First-principles data

We ran r²SCAN on Cu2Se (C2/c) and found that its average volume per atom is 18.2 Å³ per atom. In the lab, Cu2Se (F-43m) shows a volume of 16.60 Å³/atom (diffraction).